| compound | symmetry | case | method | remark | result | measured |
|---|---|---|---|---|---|---|
| trigonal PbAs2O6 | P-31m, trigonal | - | DFT (r2SCAN) | - | Fröhlich polaron constant α of conduction electrons 2.08; electron polaron binding energy 103 meV; electron polaron mass 0.56 m_e; hole Fröhlich coupling constant 2.72; binding energy E_pol of a hole polaron 138 meV; polaron mass for holes 1.2 m_e | - |
| cubic ordered Cd0.75Zn0.25Se | P-43m, cubic | - | r2SCAN and r2SCAN+rVV10 | - | highest LO frequency of the IR-active modes 221 cm-1 | - |
| monoclinic TiZrCa2O6 | P2_1/c, monoclinic | at 300 kelvin | DFT (r2SCAN) | - | frequency at 50% cumulative lattice thermal conductivity 92 cm-1; frequency at 90% cumulative lattice thermal conductivity 273 cm-1 | - |
| monoclinic InBr3 | C2/m, monoclinic | at 600 kelvin | r2SCAN+rVV10 | - | median heat-carrier speed in the most thermally conductive direction 1.2 km s⁻¹; median τph (heat carriers, highest-κ direction) 5.1 ps | - |
| orthorhombic Au2O7Se2 | Pba2, orthorhombic | - | r2SCAN+rVV10 and r2SCAN | - | elastic modulus c44 7.1 GPa; elastic modulus c55 6.1 GPa; elastic modulus c66 47.1 GPa | - |
| monoclinic BaAs2P | C2/m, monoclinic | - | r2SCAN+rVV10 | - | Ba RMS displacement per axis at 298 K 0.110 Å; As RMS displacement per axis at 298 K 0.108 Å; P RMS displacement per axis at 298 K 0.101 Å | - |
| hexagonal ordered YTe0.25S0.75 | P6_3/mmc, hexagonal | - | DFT (r2SCAN) | - | plasma frequency 2.6 eV; ⟨v_F²⟩^(1/2) 0.43 ×10⁶ m/s; electron–phonon coupling-weighted log-average phonon energy ħω_log 16 meV; Allen–Dynes root-mean-square phonon frequency ω2 19 meV; product λ⟨ω²⟩ of electron-phonon coupling strength and mean-square phonon energy 120 meV²; λ-weighted median phonon energy 15 meV | - |
| rhombohedral VCr3InTe8 | R3m, rhombohedral | - | r2SCAN+rVV10 | has imaginary modes; may be too low, without LO-TO splitting | max. phonon frequency 236 cm-1 | - |
| tetragonal RhFeMgO4 | P4_122, tetragonal | - | r2SCAN+U | - | max. phonon frequency 689 cm-1; arithmetic mean of the phonon frequencies 391 cm-1; θD (from mean phonon frequency) 750 K; maximum phonon gap 15 cm-1; phonon zero-point energy EZP 72.7 meV/atom; mass-specific isochoric heat capacity at 298 K 0.520 J/g·K | - |
| hexagonal LaSeF | P6_3/mmc, hexagonal | at 600 kelvin | DFT (r2SCAN) | - | frequency ω at which the normalized cumulative κL of 100 nm grains reaches 50% 79 cm-1; frequency ω at which the normalized cumulative κL of 100 nm grains reaches 90% 136 cm-1 | - |
| Ca2RuSbO6 | P21/c | - | DFT (r2SCAN) | - | rms displacement u_rms of Sb along [100] at T = 298 K 0.055 Å; root mean square displacement (RMSD) of Sb along the crystallographic b axis at 298 K 0.053 Å; u_rms,∥c(Sb, 298 K) 0.055 Å; rms displacement u_rms of O along [100] at T = 298 K 0.079 Å; root mean square displacement (RMSD) of O along the crystallographic b axis at 298 K 0.080 Å; u_rms,∥c(O, 298 K) 0.083 Å | - |
| T′-CuPr2O4 | I4/mmm, tetragonal | - | DFT (r2SCAN) | - | F_vib(50 K) 53 meV/atom; F_vib(100 K) 51 meV/atom; F_vib(200 K) 40 meV/atom; F_vib(298 K) 20 meV/atom; F_vib(600 K) -79 meV/atom; F_vib(1000 K) -268 meV/atom | - |
| rhombohedral LaCaNS | R3m, rhombohedral | - | DFT (r2SCAN) | - | highest LO frequency of the IR-active modes 469 cm-1 | - |
| BaCrF5 | P212121 | - | r2SCAN+U and HSE06 | - | ε∞ 2.42; ε_ion 5.87; refractive index n 1.56; refractive index anisotropy (Δn) 0.029; reflectance R (hν < Eg) 0.047; clamped-ion polarisability 7.51 Å³ per formula unit | - |
| hexagonal MoZnN2 | P6_3/mmc, hexagonal | - | HSE06 with spin–orbit coupling | - | carrier concentration n = p in the undoped material at 600 K 6.9e+15 cm⁻³; carrier concentration n = p in the undoped material at 900 K 3e+17 cm⁻³ | - |
| cubic Ga4Mn | Im-3m, cubic | - | DFT (r2SCAN) | - | mean Mn on-site force constant 266 N/m; mean Ga on-site force constant 109 N/m | - |
| monoclinic TiZnY2O6 | P2_1/c, monoclinic | n-type conduction | HSE06 with spin–orbit coupling | - | max. power factor/τ (T = 300 K) 5.1 ×10¹⁰ W/(m K² s); max. power factor/τ (T = 600 K) 11 ×10¹⁰ W/(m K² s); max. power factor/τ (T = 900 K) 14 ×10¹⁰ W/(m K² s) | - |
| cubic MoZnSr2O6 | - | - | DFT (r2SCAN) | - | atomic volume 12.4 A^3/atom | MoZnSr2O6 (I4/m): volume 12.46 Å³/atom (diffraction) |
| hexagonal Ba3Sb2P | P-62m, hexagonal | - | r2SCAN and r2SCAN+rVV10 | - | static dielectric constant κ 13.2 | - |
| tetragonal MoCrAlO6 | P4_2nm, tetragonal | - | r2SCAN+U and HSE06 | - | longitudinal e_max 0.61 C/m²; maximum longitudinal piezoelectric strain coefficient 2.1 pC/N; max. piezo charge constant d (shear mode) 4.7 pC/N; absolute value of the hydrostatic piezoelectric charge coefficient 1.2 pC/N; maximum longitudinal piezoelectric voltage coefficient 10.4 mV m/N; highest thickness coupling coefficient k_t² 0.5 % | - |
| NbS2Br2 | P-1 | at 600 K | r2SCAN+rVV10 | - | frequency at 50% cumulative lattice thermal conductivity 43 cm-1; frequency at 90% cumulative lattice thermal conductivity 96 cm-1 | - |
| monoclinic Hg2As3Br | C2/c, monoclinic | - | r2SCAN+rVV10 and r2SCAN | - | centre of the most intense infrared absorption band 71 cm-1; intensity of the strongest infrared line 93.3 km/mol; total integrated IR intensity 393 km/mol; highest LO frequency of the IR-active modes 255 cm-1 | - |
| spinel Co2MgO4 | - | at 300 kelvin | r2SCAN+U | - | frequency ω at which the normalized cumulative κL of 100 nm grains reaches 50% 154 cm-1; frequency ω at which the normalized cumulative κL of 100 nm grains reaches 90% 333 cm-1 | - |
| orthorhombic ZrY2S5 | Pnma, orthorhombic | - | DFT (r2SCAN) | - | average ħω_LO 39 meV | - |